Simulation summary

According to r2SCAN+SOC, neutral V<sub>Sn</sub> (site 1 of 3) in AgAu<sub>3</sub>La<sub>2</sub>Sn<sub>4</sub> (P-4m2) (30-atom cell, from the pure elements) (remark: doubtful: it includes the strain energy of another functional's geometry) has a defect formation energy of 0.71 eV.
At the r2SCAN level, Ag substituting for Mg in wurtzite MgSe (P63mc) (1 in 24) shows a substitutional energy of 3.82 eV.
According to HSE06, a (100) slab of MnPd<sub>8</sub> (I4/mmm) (8.2 Å film) (remark: doubtful: it includes the strain energy of another functional's geometry) has a surface energy of 1.59 J m⁻².
According to SevenNet-l3i5 (machine-learned potential), AlGa<sub>2</sub>P<sub>2</sub>Sb (Fmmm) has an atomic volume of 19.0 A^3/atom.
According to BEEF-vdW, Ag<sub>Zn</sub> in stannite-type CZTS (1 in 4) (remark: doubtful: it includes the strain energy of another functional's geometry) has a substitutional energy of 1.50 eV.
According to PBEsol, AlSb<sub>2</sub>Ti<sub>5</sub> (I4/mcm) has an atomic volume of 17.4 A^3/atom.
According to rev-vdW-DF2, Lu3Pd4 (R-3) has a density of electronic states g(E) within roughly 0.4 eV on either side of the Fermi level of 0.475 states/eV per atom.
At the HSE12s level, Cs16SeCl11Br4 (C2/m) shows a theoretical largest energy gap near the Fermi level of 2.640 eV, a theoretical HOMO-LUMO gap of 1.664 eV and a highest spin magnetic moment among all atomic sites of 0.878 Bohr magnetons.
According to r2SCAN+D3(BJ), the (110) surface of K3NbSe2Te2 (Fmm2) (8.1 Å film) has a surface energy of 0.29 J m⁻².
According to optB88-vdW, CoPbSn (P4/mbm) (remark: doubtful: it includes the strain energy of another functional's geometry) has a formation energy of 0.14 eV atom⁻¹.
According to PBEsol, the (11-20) surface of Ba2H3I (P-3m1) (6.7 Å film) has a surface energy of 0.43 J m⁻².
At the PBEsol level, Ti2V2Si2C (Cm) shows a density of electronic states g(E) within roughly 0.4 eV on either side of the Fermi level of 0.668 states/eV per atom.
According to r2SCAN+D3(BJ)-ATM, zirconium trisulfide (ZrS<sub>3</sub>) (P2<sub>1</sub>/m) has an atomic volume of 21.0 A^3/atom.
At the PET-OMat-S (machine-learned potential) level, the (10-10) surface of Hf6NiSe2 (P-62m) (12.7 Å film) shows a surface energy of 1.01 J m⁻².
At the AM05 level, neutral Cs<sub>K</sub> (site 2 of 2) in CsI<sub>6</sub>K<sub>2</sub>Y (R3) (30-atom cell) shows a theoretical largest energy gap near the Fermi level of 3.540 eV and a theoretical HOMO-LUMO gap of 3.540 eV.
According to HSE06, a (100) slab of Ag<sub>3</sub>BaSn (I4mm) (9.9 Å film) (remark: doubtful: it includes the strain energy of another functional's geometry) has a surface energy of 0.69 J m⁻².
At the r2SCAN level, neutral V<sub>Mo</sub> in a sheet of Mo<sub>2</sub>O<sub>8</sub>W (33-atom cell, from the pure elements) (remark: doubtful: a missing or small moment may come from starting with too little spin, or none) shows a defect formation energy of 8.76 eV.
At the LDA level, Zr3NbTe8 (R-3m) shows a density of electronic states g(E) within roughly 0.4 eV on either side of the Fermi level of 0.477 states/eV per atom.
According to PBEsol, Hf<sub>Ti</sub> in Co<sub>3</sub>NiTi<sub>2</sub> (R-3m) (1 in 8) has a spin polarization near E<sub>F</sub> of -15.08 %, a net spin magnetisation per cell of 5.472 Bohr magnetons and a highest spin magnetic moment among all atomic sites of 0.535 Bohr magnetons.
According to PBEsol, P<sub>Te</sub> in RuTe<sub>2</sub>Zr<sub>6</sub> (P31m) (1 in 6) has a density of electronic states g(E) within roughly 0.4 eV on either side of the Fermi level of 0.800 states/eV per atom.
According to MACE-MPA-0 (machine-learned potential), NaIn2BiI6 (R3) has a bulk modulus B of 11 GPa.
At the r2SCAN+D3(BJ) level, neutral Vac<sub>V</sub> in N<sub>5</sub>Ti<sub>2</sub>VZr<sub>2</sub> (R-3m) (40-atom cell) shows a density of electronic states g(E) within roughly 0.4 eV on either side of the Fermi level of 0.413 states/eV per atom.
According to r2SCAN, SrMg2Y (P4/mmm) has a formation energy of -0.07 eV atom⁻¹.
At the PBEsol level, Ba<sub>3</sub>CaFe<sub>2</sub>O<sub>12</sub>Sr<sub>2</sub> (P-4) shows a formation energy of -2.14 eV atom⁻¹.
According to DSH, chalcopyrite silver aluminum selenide has a theoretical band-gap energy of 2.74 eV. In the lab, it shows a band gap of 2.55 eV.
According to mBEEF, a (100) slab of PSZr (P4/nmm) (8.9 Å film) has a work function Φ of 4.38 eV.
According to PBEsol, Cu2Ni3Pd2 (Cm) has a theoretical band-gap energy of 0.00 eV.
According to vdW-DF2, iron dinitride (FeN<sub>2</sub>) (Pnnm) has a density of electronic states g(E) within roughly 0.4 eV on either side of the Fermi level of 1.091 states/eV per atom.
At the r2SCAN level, Ta2TiCr3P3 (Amm2) shows a formation energy of -0.77 eV atom⁻¹.
According to PBEsol+D3, ZnCd4Se2S3 (C2) has an onset of the high-absorption region (α ≥ 10/μm) of 2.491 eV, a 589 nm reflectivity of 23.21 %, an index of refraction at 589 nm of 2.811, an absorption index k at 589 nm of 0.345, an index of refraction at 193 nm of 1.947 and an absorption index k at 193 nm of 1.608.
According to HSE06, a (100) slab of Mo<sub>4</sub>NbW (Cmm2) (7.9 Å film) has a density of electronic states g(E) within roughly 0.2 eV on either side of the Fermi level of 0.665 states/eV per atom.
According to SG4, neutral V<sub>Sb</sub> in PdSbSr (I4<sub>1</sub>md) (30-atom cell) has a density of electronic states g(E) within roughly 0.4 eV on either side of the Fermi level of 0.478 states/eV per atom.